We ran r2SCAN+rVV10 on Li5SbO5 (C2/m, monoclinic) and found that its formation energy per atom is -2.04 eV atom⁻¹. We ran RPBE on the (110) surface of Heusler Cu2TiIn (Fm-3m) and found that its DFT (RPBE) adsorption energy for H* is -0.49 eV. We ran DFT-HSE06 on USb2O6 (C2/m, monoclinic) and found that its theoretical minimum vertical gap between the valence and conduction bands is 2.63 eV. When calcium molybdate (C2/m, monoclinic) is calculated with DFT-HSE06, the theoretical electronic band gap is 5.67 eV. When CaMoO4 (tetragonal scheelite, I41/a) is measured, the band gap is 4.5 eV (single crystal, optical absorption). When the Hf2Zr3N4 (103) surface (C2/m, monoclinic) is calculated with DFT-r2SCAN, the work function is 2.68 eV. When Ruddlesden-Popper Sr3Mo2O7 (I4/mmm, tetragonal) is calculated with DFT-r2SCAN, the particle elongation (Gibbs–Wulff construction) is 1, the equilibrium morphology flatness is 1.3, the Wulff area fraction of the main facet family is 38 %, the ⟨γ⟩_Wulff is 1.101 J m-2, the 5 nm particle formation energy is -2.576 eV atom⁻¹ and the particle sphericity from the Wulff construction is 0.89. We ran DFT-r2SCAN on W15InB16 (C2) and found that its bulk modulus is 338 GPa. When Li2TaNbO6 (R3, rhombohedral) is calculated with DFT-r2SCAN, the modulus of rigidity (G) is 79 GPa and the modulus of elasticity is 196 GPa. When Co8ScO4(PO4)3F4 (P1, triclinic) is calculated with r2SCAN+U, the bulk modulus is 106 GPa. We ran DFT-r2SCAN on L12 MnZn3 and found that its modulus of rigidity (G) is 60 GPa and its modulus of elasticity is 149 GPa. When BiAlS3 (Ama2, orthorhombic) is calculated with HSE06+D3, the V/N is 24.3 Å³ per atom. We ran DFT-r2SCAN on the ordered HfGa1.5Al0.5 (130) surface (Cmmm, orthorhombic) and found that its surface energy per unit area is 1.64 J m-2. We ran DFT-r2SCAN on the Ag3Sn2Si3P6 (111) surface (I-43m, cubic) (remark: may be polar) and found that its surface energy per unit area is 0.96 J m-2. We ran DFT-r2SCAN on Ba2ZnF6 (I4/mmm, tetragonal) and found that its modulus of rigidity (G) is 30 GPa and its modulus of elasticity is 79 GPa. When MgIn2SnAs4 (I-42m, tetragonal) is calculated with DFT-r2SCAN, the theoretical electronic band gap is 0.60 eV. When Bi16RhGe16Te47 (P1, triclinic) is calculated with r2SCAN+rVV10, the magnetization M is 0.00 μ_B/atom. When Zr5Sn3 (P63/mcm, hexagonal) is calculated with DFT-r2SCAN, the density is 7.40 g/cm³, the E_hull (compound itself excluded from the hull) is -29 meV atom⁻¹, the cohesive energy is 5.41 eV atom⁻¹ and the density of states at the Fermi level is 0.49 per eV per atom. When tungsten diphosphide (Cmc21, orthorhombic) is calculated with DFT-r2SCAN, the V/N is 14.8 Å³ per atom. When WP2 (Cmc21) is measured, the volume is 14.64 Å³/atom (diffraction). We ran DFT-r2SCAN on TaNbW2B4 (Pmm2) and found that its magnetization M is 0.00 μ_B/atom. When a neutral oxygen-site vacancy in CNGS (P321, trigonal) (in the oxygen-rich limit) is calculated with DFT-r2SCAN, the formation enthalpy is 4.93 eV. We ran HSE06, on the structure from r2SCAN+U on low-temperature orthorhombic La2NiO4 and found that its optical permittivity ε_opt is 4.61. We ran the study of a defect in DD-RSH-CAM (with r2SCAN+rVV10's lattice and size correction) on a chlorine interstitial defect in HoSeBr (Pmmn, orthorhombic) (remark: 4f levels left out) and found that its EC − ED (DD-RSH-CAM) is 2.32 eV, its defect acceptor level above the VBM (DD-RSH-CAM) is 1.54 eV and its DD-RSH-CAM energy separation between the deepest defect level and the nearer of the VBM and CBM is 1.54 eV. When the Zr4Al2S (31-1) surface (C2/m, monoclinic) is calculated with the study of adsorption in HSE06 (starting from r2SCAN's structures), the HSE06 adsorption energy of H is -1.28 eV. When Ba16CaMn7I48 (P-1, triclinic) is calculated with r2SCAN+U+rVV10 (remark: the magnetic order is undecided), the maximum local moment m_max is 4.61 μB, the Js is 0.02 T and the energy of the lowest non-ferromagnetic order relative to the ferromagnetic state is -1 meV per magnetic atom. We ran DFT-r2SCAN on Ag2MgSiSe4 (Pc, monoclinic) and found that its bulk modulus is 51 GPa. When RaMo(PO4)2 (P-1, triclinic) is calculated with r2SCAN+U, the maximum local moment m_max is 1.11 μB, the Js is 0.00 T and the energy of the lowest non-ferromagnetic order relative to the ferromagnetic state is -3 meV per magnetic atom. When chalcopyrite MgSnAs2 (I-42d, tetragonal) (elements: metals) is calculated with r2SCAN+rVV10, the formation energy of the most stable exchange antisite pair is 0.79 eV. When Sc5Ga2Sb (Cmcm, orthorhombic) is calculated with DFT-r2SCAN, the V/N is 21.6 Å³ per atom. When Ni8CoRh15O32 (Cm, monoclinic) is calculated with r2SCAN+U, the V/N is 11.0 Å³ per atom. When iron incorporated on the iridium sublattice in Y3IrO6 (R-3, rhombohedral) is calculated with the study of a defect (r2SCAN, against HSE06's band edges), the defect formation energy (DFE) with EF at the center of the band gap, under defect-favoring growth conditions is -0.65 eV. When the Zr4BN2 (20-1) surface (C2/m, monoclinic) is calculated with DFT-r2SCAN, the work function is 3.19 eV. We ran r2SCAN+rVV10 on the (011) surface of Y2RuO6 (P21/c) and found that its surface energy per unit area is 0.97 J m-2.